Calculated properties

According to hybrid DFT (HSE06), Co₄MnFe₃ (space group Im3̄m, #229) has a formation energy of -0.4 eV/atom.

According to hybrid DFT (HSE06), Sr₂CdPSb (space group Cmc2₁, #36) has a formation energy of -1.0 eV/atom.

According to hybrid DFT (HSE06), Al6N2PAs3 (space group P3m1) (remark: doubtful: it includes the strain energy of another functional's geometry) has a formation energy of -0.6 eV/atom.

At the DFT (PBEsol) level, Sc₂AlN₃ (space group C2/m, #12) shows a formation energy of -1.7 eV/atom.

According to hybrid DFT (HSE06), Zr₂As₂O (space group C2/m, #12) (remark: doubtful: it includes the strain energy of another functional's geometry) has a formation energy of -1.7 eV/atom.

At the hybrid DFT (HSE06) level, Zr₂LiAu (space group P4/mmm, #123) (remark: doubtful: it includes the strain energy of another functional's geometry) shows a formation energy of -0.1 eV/atom.

At the WC level, CoCN₂ (cobalt carbodiimide) (space group P6₃/mmc, #194) shows a formation energy of 0.1 eV/atom.

At the DFT-LDA level, ordered Ba₀.₅Sr₀.₅PtGa (space group P3̄m1, #164) (remark: doubtful: it relaxed to a cell whose proportions differ from the given one's by over 8%) shows a formation energy of -0.8 eV/atom.

At the hybrid DFT (HSE06) level, ScZrRuCu (space group F4̄3m, #216) (remark: doubtful: it includes the strain energy of another functional's geometry) shows a formation energy of -0.5 eV/atom.

At the DFT (r2SCAN) level, V2BC (space group Amm2) shows a formation energy of -0.6 eV/atom.

According to DFT (PBEsol), Ru2CuNi (space group P4mm) has a formation energy of 0.1 eV/atom.

According to vdW-DF2, Ni2Cu2InSn (space group I4mm) has a formation energy of 0.0 eV/atom.

At the DFT (r2SCAN) level, Zn₂SnTe₄ (space group I4̄, #82) shows a formation energy of -0.4 eV/atom.

According to DFT-LDA, Zr₂Co (space group I4/mcm, #140) has a formation energy of -0.3 eV/atom. In experiments on it, the formation enthalpy is -79.19 kJ/mol (298 K, direct synthesis calorimetry).

According to PET-OMat-S (machine-learned potential), GaAl2Bi3 (space group Imm2) has a formation energy of 0.1 eV/atom.

According to TPSS, ordered Cd₀.₂₅Hg₀.₇₅S₀.₂₅Se₀.₂₅Te₀.₅ (space group Cm, #8) (remark: doubtful: it includes the strain energy of another functional's geometry) has a formation energy of -0.2 eV/atom.

According to DFT (r2SCAN), Mg₃Hf₅ZrN₃ (space group Cm, #8) has a formation energy of -0.9 eV/atom.

At the DFT (PBEsol) level, ordered ScSb₀.₇₅As₀.₂₅ (space group Pm3̄m, #221) shows a formation energy of -1.0 eV/atom.

At the DFT (r2SCAN) level, Ga5Al3Sb2As6 (space group Amm2) shows a formation energy of -0.4 eV/atom.

According to DFT (r2SCAN), Sc₃HfZn₄ (space group P4/mmm, #123) has a formation energy of -0.4 eV/atom.

At the DFT (PBEsol) level, ordered ZnS₀.₆Se₀.₂Te₀.₂ (space group Imm2, #44) shows a formation energy of -0.7 eV/atom.

At the N12 level, Ca₃Sn₂PbSe₆ (space group C2/m, #12) shows a formation energy of -1.1 eV/atom.

At the PET-OMat-S (machine-learned potential) level, La₄Pd₃PtBi₄ (space group P4̄3m, #215) shows a formation energy of -1.0 eV/atom.

According to DFT (PBEsol), SrH₄O₂BrCl (space group Cm, #8) has a formation energy of -1.5 eV/atom.

At the hybrid DFT (HSE06) level, ordered Hg₀.₂₅Mg₀.₇₅S₀.₅Se₀.₅ (space group Pmm2, #25) shows a formation energy of -1.2 eV/atom.

At the DFT (PBEsol) level, TiNbSiC (space group P3̄m1, #164) shows a formation energy of -0.8 eV/atom.

According to hybrid DFT (HSE06), Ru₃RhSn₈ (space group P422, #89) has a formation energy of -0.3 eV/atom.

According to WC, Ba₂InO₃Cl (space group P4/nmm, #129) (remark: doubtful: it includes the strain energy of another functional's geometry) has a formation energy of -2.5 eV/atom.

At the SCAN+rVV10 level, AuH₄WNS₄ (space group I4̄, #82) shows a formation energy of -0.4 eV/atom.

At the OFR2 level, ordered Sr₀.₅Ca₁.₅Li (space group P4mm, #99) shows a formation energy of 0.0 eV/atom.

According to DFT (PBEsol), HfAuAgZn (space group F4̄3m, #216) has a formation energy of -0.3 eV/atom.

According to MACE-MPA-0 (machine-learned potential), ordered Ba₀.₇₅Ca₀.₂₅O (space group Cmmm, #65) has a formation energy of -2.6 eV/atom.